NaCrSe2 (space group R-3m), +1% biaxial strain in the (0001) plane; DFT-r2SCAN; net magnetization: 0.8 Bohr magnetons per atom [measured: unstrained NaCrSe2 (R-3m): saturation moment per atom 0.75 μB (single crystal, in a saturating field, 2 K, SQUID magnetometry)]
TlO4Cl (space group F-43m, cubic), under biaxial strain of -1.5% in the (001) plane; DFT (LDA); computed minimum direct energy gap: 4.361 eV
ordered Sc0.5Ga0.5N (space group P4/mmm, tetragonal); PET-OMat-S (machine-learned potential); isotropic shear modulus μ (Hill approximation): 132.0 GPa; Young's modulus E in the Hill approximation: 321.7 GPa; elastic stiffness constant C11: 404.4 GPa; elastic stiffness constant C12: 53.19 GPa; elastic stiffness constant C13: 122.7 GPa; elastic stiffness constant C33: 310.8 GPa
HfNi6Ge3Si3 (space group P-6m2, hexagonal); DFT-PBE; N(E) within ~0.4 eV of EF: 0.554 states/eV per atom
Sb2Te3, sheet, -3% biaxial strain in its plane; DFT-HSE06; computed minimum direct energy gap: 1.151 eV
layered perovskite LiLaNb2O7 (space group I-4m2, tetragonal); DFT-r2SCAN; conduction-band effective mass: 0.54 m₀
Pd5NiGe3 (space group Amm2, orthorhombic), uniaxial [010] strain of +3.6%; DFT-PBEsol; a: 3.291 Å; b: 11.83 Å; lattice constant c: 6.606 Å; calculated density: 10.45 g/cm^3; average nearest-neighbor distance: 2.471 Å; minimum distance from Ge to its nearest neighbors: 2.381 Å
GaTaAs2Br2 (space group Pm); PET-MAD-S 1.6+D3(BJ) (machine-learned potential); heat of formation: -0.5 eV atom⁻¹
KTlCl2 (space group P-3m1, trigonal), at the lattice parameters of KTlBr2; MACE-MPA-0 (machine-learned potential); elastic stiffness constant C44: 6.08 GPa; ν_VRH: 0.292; longitudinal sound velocity vl (polycrystalline): 2.691 km s⁻¹; isotropic aggregate VS: 1.460 km s⁻¹; ΘD (elastic): 144.1 K
ZrHfCN (space group Cm, monoclinic), +3% biaxial (010) strain at constant perpendicular cell length; DFT-r2SCAN; average nearest-neighbor distance: 2.324 Å; minimum distance from Zr to its nearest neighbors: 2.320 Å; maximum distance from Zr to its first-shell neighbors: 2.415 Å
ordered Ba0.5Ca0.5HfO3 (space group P4/mmm, tetragonal); DFT-r2SCAN (remark: without LO-TO splitting); maximum zone-center phonon frequency (no LO-TO splitting): 831 cm⁻¹
NbSiC2 (space group P-4m2, tetragonal); DFT-PBE; lowest q = 0 optical phonon frequency ν_opt (minus sign if imaginary): 196.6 cm⁻¹